Calculated properties

PBE predicts that delta2-molybdenum mononitride has a mean atomic volume of 10.0 Å3/atom. When MoN (P63mc) is measured, the volume is 10.01 Å³/atom (diffraction).

PBEsol predicts that vacancy-ordered double perovskite rubidium hexabromostannate has a mean atomic volume of 33.3 Å3/atom.